Task: estimate the PET-OMat-S (machine-learned potential) result for β-Si$_{3}$N$_{4}$.
Answer: volume 10.6 Å³ per atom
Experimentally, it has a volume of 10.39 Å³/atom (150 K, diffraction).

Q: What does DFT (PBEsol) give for La2ScAg (space group I4/mmm)?
A: The volume is 26.8 Å³ per atom.